Simulation summary

1. orthorhombic RbSrBr3 (space group Cmcm): HSE06 theoretical band gap 5.59 eV
2. Mo4N3 (space group Imm2), no spin: r²SCAN theoretical band gap 0.00 eV
3. CsGa3Te8Cl12 (space group P1): HSE06 theoretical band gap 1.25 eV
4. rhombohedral WB2 (space group R-3m): r²SCAN theoretical band gap 0.00 eV [experimental value: WB2 (P63/mmc): band gap 0 eV (metallic, no gap)]
5. V2ReMn (space group Fm-3m): r²SCAN theoretical band gap 0.00 eV
6. Ca2RuNbO7 (space group Ima2): HSE06 theoretical band gap 2.33 eV
7. orthorhombic LiMg2BiTe (space group I212121): HSE06 theoretical band gap 1.79 eV
8. orthorhombic Ca3RuO5 (space group Pbcm): r²SCAN theoretical band gap 0.71 eV
9. hexagonal Cu3As (space group P63/mmc), nonmagnetic calculation: r2SCAN+rVV10 theoretical band gap 0.00 eV
10. monoclinic AlWO4 (space group C2/m): HSE06 theoretical band gap 2.34 eV
11. double perovskite Ba2YMoO6: r²SCAN theoretical band gap 0.00 eV
12. monoclinic Sn2C (space group P21): r²SCAN theoretical band gap 0.00 eV
13. triclinic TiO2(N2O4) (space group P-1): r2SCAN+U+rVV10 theoretical band gap 1.77 eV
14. orthorhombic Ba2Cu2Se3 (space group Pnma): r²SCAN theoretical band gap 1.39 eV
15. orthorhombic La2PdAgBi4 (space group Pccm): r2SCAN+rVV10 theoretical band gap 0.00 eV
16. hexagonal NiO (space group P63/mmc): HSE06 theoretical band gap 4.46 eV [experimental value: NiO (phase not stated): band gap 3.6 eV (most typical of reported values)]